First-principles data

HSE06@PBE run on BiO6Pb2Ta (Pmm2), under 6 GPa finished: theoretical energy gap = 1.91 eV
PET-OMAD-S (machine-learned potential) run on GeSiSn2 (R3m), under 1 GPa finished: minimum optical phonon frequency ω_min at the Γ point (imaginary modes negative) = 38.57 1/cm
PBE+U run on SrAgCrF7 (C2) finished: unit-cell parameter a = 10.99 Å, unit-cell edge length b = 11.00 Å, c-axis length = 5.601 Å, angle between the a and c axes of the conventional cell = 118.1 degrees
DFT-PBE run on BrClF2Pb2 (P4mm), -3% uniaxial deformation along [100] finished: static dielectric constant κ = 63.5
PET-OMat-S (machine-learned potential) run on Al4W (Cm), ε_biax = -1% in the (010) plane finished: E(ε) − E(0) = 2.316 meV per atom, average in-plane stress (σ_xx + σ_yy)/2 (tensile > 0) = -2.490 GPa
HSE06@PBE run on Al2As3Ga (Imm2), ε_biax = +1% in the (001) plane finished: theoretical E_g (direct) = 1.997 eV
PBE+D3(BJ) run on CdO2Pb (P21/m), lattice parameters set to CdSnO2 values finished: harmonic average of the effective mass of holes over crystal directions = 0.818 m_0
DFT-PBE run on GeIn2S (R3m) finished: mean atomic volume = 29.7 Å³/atom
SCAN run on ZrSi2O6 (C2) (remark: doubtful: it includes the strain energy of another functional's geometry) finished: ΔE_f = -3.22 eV atom⁻¹
DFT (r2SCAN) run on CuAu-I ordered As2GaIn, ε_biax = -0.8% in the (001) plane finished: ε_⊥ (normal to the (001) plane) = 0.763 %
revPBE run on GeI2, sheet, on the lattice of SnI2 finished: theoretical E_g (direct) = 2.464 eV
DFT-PBE run on CaO6SrTi2 (Cmcm), ε_biax = +1% in the (001) plane (remark: doubtful) finished: harmonic average of the effective mass of holes over crystal directions = 1.745 m_0
DFT-PBE run on Al2CO (aluminum monoxycarbide) (P-6m2) finished: ρ = 3.175 g/cm³, mean nearest-neighbour (NN) spacing = 2.007 Å, unit-cell parameter a = 3.475 Å, c-axis length = 4.098 Å, mean bond length between the Al site and its 4 nearest neighbours = 2.017 Å [experimental value: Al2CO (wurtzite type, P63mc): density 3.09 g/cm³ (X-ray density, x-ray diffraction)]
DFT (r2SCAN) run on C2MoSi (P63mc), ε_biax = +2% in the (10-10) plane finished: N(E) within ~0.2 eV of E_F = 0.340 states/eV per atom
DFT-PBE run on wurtzite cadmium telluride finished: G_VRH = 13.69 GPa, aggregate Young's modulus Y (VRH) = 36.55 GPa, stiffness matrix element C11 = 56.15 GPa, stiffness matrix element C12 = 29.69 GPa, stiffness matrix element C13 = 23.60 GPa [experimental value: CdTe (F-43m): shear modulus 14.2 GPa, Young's modulus 36.5 GPa (polycrystal, 298 K, hot-pressed)]
SevenNet-0 (machine-learned potential) run on Sr2TiN2F2 (I4/mmm) finished: G_VRH = 40.73 GPa, aggregate Young's modulus Y (VRH) = 105.7 GPa, stiffness matrix element C11 = 210.2 GPa, stiffness matrix element C12 = 61.38 GPa, stiffness matrix element C13 = 47.86 GPa, stiffness matrix element C33 = 100.8 GPa
hybrid DFT (HSE06) run on WSe2 (tungsten diselenide), nanosheet finished: CBM depth below vacuum = 3.27 eV
r2SCAN+D3(BJ) run on beta-tetraphosphorus pentasulfide, +1.5% uniaxial deformation along [001] finished: longest S bond length in the first coordination shell = 2.129 Å, mean transverse normal strain = -0.445 %
GFN1-xTB (tight binding) run on AlB3P4 (Pmm2) finished: mean atomic volume = 18.5 Å³/atom
DFT (r2SCAN) run on CIn2OTi4 (P-3m1) finished: N(E_F) = 0.539 states/eV per atom
DFT-PBEsol run on AlGa3N2Sb2 (Cmm2) finished: mean atomic volume = 18.4 Å³/atom
MS2 run on 4H-silicon carbide finished: mean atomic volume = 10.4 Å³/atom [experimental value: SiC (24-layer polytype, R3m): volume 10.37 Å³/atom (diffraction)]
HSE06@PBE run on MgCdS2 (P3m1) finished: theoretical energy gap = 2.84 eV
r2SCAN+rVV10 run on NbPdSe6Ta (Cm), ε_biax = +1.5% in the (001) plane finished: N(E) within ~0.2 eV of E_F = 0.156 states/eV per atom, E(ε) − E(0) = 3.203 meV per atom, average in-plane stress (σ_xx + σ_yy)/2 (tensile > 0) = 1.428 GPa